We ran DFT (PBE) on Si substituting for Al (site 4 of 5) in WMoAl10 in P312 (1 in 30) and found that its length of lattice vector a is 4.905 Å, its unit-cell edge length c is 8.870 Å, its mean distance between the dopant and its 12 nearest neighbours is 2.786 Å and its change in average atomic volume is -0.454 %.
When ZnCd2S2Se in Imm2 is calculated with DFT (PBEsol), the length of lattice vector a is 4.061 Å, the b is 12.13 Å and the unit-cell edge length c is 5.783 Å.
We ran PBE+D3(BJ) on SnCuO2 in P4mm and found that its length of lattice vector a is 3.844 Å, its unit-cell edge length c is 4.150 Å, its crystal density is 5.800 g/cm^3, its mean distance to the closest neighbouring atom is 2.031 Å and its average interlayer spacing is 4.150 Å.
When substitutional C on the N site (C_N) (site 3 of 8) in ordered Sn0.5Ge0.5Si2N4 in Pm (1 of 16 replaced) is calculated with DFT (PBE), the length of lattice vector a is 7.892 Å, the b is 3.057 Å, the unit-cell edge length c is 7.962 Å, the mean distance between the dopant and its 3 nearest neighbours is 1.845 Å and the change in average atomic volume is 1.676 %.
We ran DFT (PBE) on substitutional Pb on the Ag site (Pb_Ag) in ordered AgTaS1.5Te1.5 in Amm2 (1 of 6 replaced) and found that its length of lattice vector a is 8.465 Å, its b is 3.570 Å, its unit-cell edge length c is 15.36 Å, its mean distance between the dopant and its 2 nearest neighbours is 2.823 Å and its change in average atomic volume is 2.917 %.
When Sb2SeTe2 in Cm is calculated with rev-vdW-DF2, the length of lattice vector a is 20.03 Å, the b is 4.231 Å, the unit-cell edge length c is 7.323 Å and the β angle of the conventional unit cell is 97.29 deg.
We ran DFT (PBEsol) on Si substituting for Ga (4-fold site) in Pt3Ga7 in Im-3m (1 in 28) and found that its length of lattice vector a is 8.756 Å, its mean distance between the dopant and its 4 nearest neighbours is 2.507 Å and its change in average atomic volume is -0.295 %.
We ran DFT (r2SCAN) on substitutional Zn on the Al site (Zn_Al) (site 2 of 2) in Al3Sc4N7 in R-3m (Zn doping level: 11.1%) and found that its length of lattice vector a is 3.074 Å, its unit-cell edge length c is 52.23 Å, its mean distance between the dopant and its 6 nearest neighbours is 2.209 Å and its change in average atomic volume is 0.965 %.
We ran DFT (PBEsol) on Si2CGe in I-42d and found that its length of lattice vector a is 4.969 Å, its unit-cell edge length c is 9.603 Å, its crystal density is 3.945 g/cm^3, its mean distance to the closest neighbouring atom is 2.044 Å and its average nearest-neighbor distance around Ge (CN = 4) is 2.357 Å.
Experiment gives Cs2SiAs2 (Ibam) a = 7.571, b = 14.425, c = 6.42 Å (on the paper's own axes). We ran DFT (PBEsol) on Cs2SiAs2 in Ibam and found that its length of lattice vector a is 7.542 Å, its b is 14.41 Å and its unit-cell edge length c is 6.415 Å.
Experimentally, MnBe2 (P63/mmc) has a = 4.23, c = 6.91 Å (MgZn2 type (C14)) and a density of 4.494 g/cm³ (X-ray density). When MnBe2 in P63/mmc is calculated with DFT (PBEsol), the length of lattice vector a is 4.110 Å, the unit-cell edge length c is 6.693 Å, the crystal density is 4.949 g/cm^3, the mean distance to the closest neighbouring atom is 2.143 Å and the shortest nearest-neighbor distance is 2.010 Å.
When substitutional S on the N site (S_N) (next to 1 Ge and 3 Si) in GeSi2N4 in Imma (1 of 16 replaced) is calculated with DFT (r2SCAN), the length of lattice vector a is 5.666 Å, the b is 5.683 Å, the unit-cell edge length c is 8.058 Å, the mean distance between the dopant and its 4 nearest neighbours is 2.212 Å and the change in average atomic volume is 5.254 %.
We ran DFT (PBEsol) on CoNiGeSi in Pmm2 and found that its length of lattice vector a is 2.974 Å, its b is 3.344 Å and its unit-cell edge length c is 4.754 Å.
We ran DFT (PBEsol) on ordered AlP0.25As0.75 in Pmm2 and found that its length of lattice vector a is 3.982 Å, its b is 7.965 Å and its unit-cell edge length c is 5.631 Å.
When substitutional Se on the Sb site (Se_Sb) (next to 3 Ga and 1 In) in ordered In0.5Ga0.5Sb in P3m1 (Se doping level: 25%) is calculated with DFT (PBEsol), the length of lattice vector a is 4.504 Å, the unit-cell edge length c is 7.054 Å, the mean distance between the dopant and its 4 nearest neighbours is 2.647 Å and the change in average atomic volume is -1.872 %.
When IrNi7Ge2Si6 in Pm is calculated with DFT (PBE), the length of lattice vector a is 5.278 Å, the b is 3.397 Å and the unit-cell edge length c is 11.53 Å.
When substitutional Mn on the Ni site (Mn_Ni) (next to 1 Bi, 2 In, 6 Ni and 2 Sb) in BiIn2Ni6Sb in Pmm2 (Mn doping level: 8.33%) is calculated with DFT (PBEsol), the length of lattice vector a is 4.201 Å, the b is 5.132 Å, the unit-cell edge length c is 7.324 Å, the mean distance between the dopant and its 11 nearest neighbours is 2.618 Å and the change in average atomic volume is 1.367 %.
When MgCdZnS3 in P3m1 is calculated with DFT (PBEsol), the length of lattice vector a is 3.676 Å and the unit-cell edge length c is 9.023 Å.
Experimentally, Au (ccp, Fm-3m) has a density of 19.32 g/cm³ (293 K). When bcc Au is calculated with DFT (PBE), the length of lattice vector a is 3.320 Å, the crystal density is 17.88 g/cm^3, the mean distance to the closest neighbouring atom is 2.875 Å and the shortest nearest-neighbor distance is 2.875 Å.
When substitutional S on the As site (S_As) (next to 4 Al) in Al4GaInAs6 in P2 (1 of 12 replaced) is calculated with DFT (r2SCAN), the length of lattice vector a is 5.757 Å, the b is 5.751 Å, the unit-cell edge length c is 9.018 Å, the mean distance between the dopant and its 4 nearest neighbours is 2.465 Å and the change in average atomic volume is -0.604 %.
When substitutional P on the Se site (P_Se) (site 2 of 5) in ordered MoSe1.25S0.75 in Cm (P doping level: 20%) is calculated with r2SCAN+D3(BJ), the length of lattice vector a is 25.74 Å, the b is 3.257 Å, the unit-cell edge length c is 5.632 Å, the mean distance between the dopant and its 3 nearest neighbours is 2.388 Å and the change in average atomic volume is -2.344 %.
In experiments on AgI (P63mc), a = 4.593 Å (β, wurtzite, 298 K). When wurtzite AgI is calculated with DFT (PBEsol), the length of lattice vector a is 4.559 Å and the unit-cell edge length c is 7.449 Å.
When N substituting for O (next to 3 Ta) in Na2ZnTaO4 in P-6m2 (25% N) is calculated with DFT (r2SCAN), the length of lattice vector a is 3.542 Å, the unit-cell edge length c is 9.528 Å and the mean distance between the dopant and its 3 nearest neighbours is 2.045 Å.
Measurements on SnCdF6 (R-3) find a = 5.37, c = 14.47 Å (diffraction). We ran DFT (PBE) on SnCdF6 in R-3 and found that its length of lattice vector a is 5.578 Å and its unit-cell edge length c is 14.85 Å.
We ran DFT (r2SCAN) on Ga substituting for Zn (site 2 of 2) in MgZn4O5 in I4/mmm (1 in 20) and found that its length of lattice vector a is 3.022 Å, its unit-cell edge length c is 21.32 Å, its mean distance between the dopant and its 6 nearest neighbours is 2.033 Å and its change in average atomic volume is 0.954 %.
We ran DFT (PBEsol) on Si substituting for Al in AlN in R3m (under +2.25% of biaxial strain in the (111) plane, 1 in 16) and found that its length of lattice vector a is 3.165 Å, its unit-cell edge length c is 7.478 Å, its mean distance between the dopant and its 4 nearest neighbours is 1.803 Å and its change in average atomic volume is -0.562 %.
We ran DFT (PBEsol) on BaSr3HF7 in Amm2 and found that its length of lattice vector a is 4.142 Å, its b is 8.292 Å, its unit-cell edge length c is 11.76 Å, its crystal density is 4.393 g/cm^3, its mean distance to the closest neighbouring atom is 2.509 Å and its average nearest-neighbor distance around Sr (CN = 8) is 2.517 Å.
We ran DFT (PBEsol) on substitutional O on the B site (O_B) in Ni2LuB2C in I4/mmm (1 of 10 replaced) and found that its length of lattice vector a is 3.434 Å, its unit-cell edge length c is 10.57 Å, its average distance from the dopant site to its nearest neighbor is 1.342 Å and its change in average atomic volume is 1.075 %.
When substitutional Cu on the Mg site (Cu_Mg) (site 4 of 4) in ordered Mg0.5Zn0.5O in Cm (1 of 8 replaced) is calculated with DFT (r2SCAN), the length of lattice vector a is 21.26 Å, the b is 3.283 Å, the unit-cell edge length c is 5.582 Å, the mean distance between the dopant and its 4 nearest neighbours is 1.985 Å and the change in average atomic volume is -0.171 %.
We ran DFT (PBEsol) on Au substituting for Cu (8-fold site) in CaCu5-type LaCu5 in P6/mmm (3.33% Au) and found that its length of lattice vector a is 5.107 Å, its unit-cell edge length c is 4.067 Å, its mean distance between the dopant and its 8 nearest neighbours is 2.617 Å and its change in average atomic volume is 1.057 %.
We ran DFT (PBEsol) on Mg2SiO4 in P-3m1 and found that its length of lattice vector a is 5.947 Å and its unit-cell edge length c is 4.791 Å.
When Sb substituting for Mg (site 3 of 3) in Mg6ZnO7 in C2/m (1 in 18) is calculated with DFT (r2SCAN), the length of lattice vector a is 9.939 Å, the b is 3.004 Å, the unit-cell edge length c is 9.176 Å, the mean distance between the dopant and its 6 nearest neighbours is 2.340 Å and the change in average atomic volume is 4.622 %.